Simulation summary

wurtzite gallium nitride (space group P6₃mc, hexagonal), r²SCAN-relaxed geometry by B3LYP → calculated band gap Eg 3.6 eV [expt.: band gap = 3.39 eV (300 K)]
CuCd(SeO₃)₂ (space group P2₁/c, monoclinic) by vdW-DF2 → ΔEf -1.0 eV atom⁻¹
lithium trihydrogen selenite (Li(H₂SeO₃)(HSeO₃)) (space group Pc, monoclinic) by BLYP (remark: it relaxed far from the starting structure) → ΔEf -1.0 eV atom⁻¹ [expt.: formation enthalpy = -1.1847 eV/atom (single crystal, 298.15 K, solution calorimetry)]
cubic boron arsenide (space group F4̄3m, cubic) by LDA → stiffness matrix element C33 290 GPa, stiffness matrix element C44 156 GPa, stiffness matrix element C66 156 GPa [expt.: C44 = 149 GPa (cubic, single crystal, 298 K)]
cadmium antimonide (CdSb) (space group Pbca, orthorhombic) by GGA-PBE → stiffness matrix element C33 63.2 GPa, stiffness matrix element C44 13.0 GPa, stiffness matrix element C66 18.7 GPa
Re₄Si₇ (space group Cm, monoclinic) by HSEsol → calculated direct gap Eg^dir 0.62 eV [expt.: ReSi1.75 (alloy, triclinic, P1): smallest direct gap = 0.36 eV (298 K, optical measurements)]
Ti₂GeC MAX phase by revPBE → a-axis length 3.103 Å, c lattice constant 13.093 Å [expt.: a = 3.07, c = 12.93 Å (MAX phase)]
Nowotny–Juza lithium zinc nitride, r²SCAN-relaxed geometry by HSE → calculated band gap Eg 1.9 eV [expt.: band gap = 1.98 eV (photoacoustic spectroscopy)]
MnP-type PdGe (space group Pnma) by optB88-vdW → a-axis length 5.874 Å, unit-cell parameter b 3.579 Å, c lattice constant 6.336 Å [expt.: a = 5.782, b = 3.481, c = 6.259 Å (diffraction, on the paper's own axes)]
yttrium gallium garnet (Y₃Ga₅O₁₂) by rVV10 → stiffness matrix element C33 255 GPa, stiffness matrix element C44 83.9 GPa, stiffness matrix element C66 83.9 GPa [expt.: C44 = 95.5 GPa (garnet, single crystal, 300 K)]
D024 ZrPd₃ by GGA-PBEsol → ΔEf -0.9 eV atom⁻¹ [expt.: formation enthalpy = -338 kJ/mol]
spinel tin nitride (space group Fd3̄m, cubic) by r²SCAN+D4 → volume 13 Å³/atom
CaSiN2 (space group Pbca), on the r2SCAN structure by r²SCANh → calculated direct gap Eg^dir 4.73 eV [expt.: optical gap = 4.5 eV (at an unstated temperature, by diffuse reflectance)]
Sr₂CuO₂Br₂ (space group I4/mmm, tetragonal), cell and atomic positions from r²SCAN+U+rVV10 by r²SCAN+U+rVV10 with independent particles and G0W0's gap, at 589 nm → refr. index 2.21, birefringence magnitude 0.338
CrF2 (space group P21/c) by vdW-DF3-opt2 → a-axis length 3.604 Å, unit-cell parameter b 4.643 Å, c lattice constant 5.488 Å, unit cell parameter beta 121.11 deg [expt.: a = 3.513, b = 4.713, c = 5.565 Å (293 K, powder XRD, on the paper's own axes)]
AlB2-type titanium diboride by GGA-PBE → ΔEf -1.1 eV atom⁻¹ [expt.: formation enthalpy = -315.9 kJ/mol (hexagonal, 298 K)]
Ni2VGa (space group Fm-3m) by HSE → m_spin(Ni) 0.91 μ_B, m_spin(V) 2.03 μ_B
hcp erbium by optB86b-vdW (remark: 4f moments left out) → total magnetic moment per atom 0.0 μB per atom [expt.: saturation moment per atom = 9.1 μB (low-temperature saturation magnetization)]
copper(II) sulfate (CuSO₄) (space group Pnma, orthorhombic) by HSE06+D3 → calculated direct gap Eg^dir 3.94 eV
CdI2-type manganese iodide by r²SCAN+D4 (remark: in its own antiferromagnetic order) → total magnetic moment per atom 0.0 μB per atom
orthorhombic gadolinium orthoferrite by PBE+U → ΔEf -2.7 eV atom⁻¹ [expt.: formation enthalpy = -2.82 eV/atom (298.15 K, solid-state electrochemical cells and DSC)]
A15 Nb₃Pb (space group Pm3̄n, cubic) by BEEF-vdW → a-axis length 5.383 Å [expt.: a = 5.27 Å (Cr3Si type)]
manganese phosphorus trisulfide (MnPS₃) (space group C2/m, monoclinic) by optB88-vdW → a-axis length 6.048 Å, unit-cell parameter b 10.486 Å, c lattice constant 6.770 Å, unit cell parameter beta 107.17 deg [expt.: a = 6.077, b = 10.524, c = 6.796 Å (on the paper's own axes)]
paraelectric cesium dihydrogen phosphate by optB88-vdW → G_iso 11.6 GPa, polycrystalline Young's modulus E 30.4 GPa, aggregate Poisson's ratio 0.305, stiffness matrix element C11 83.9 GPa, stiffness matrix element C12 15.5 GPa, stiffness matrix element C13 11.2 GPa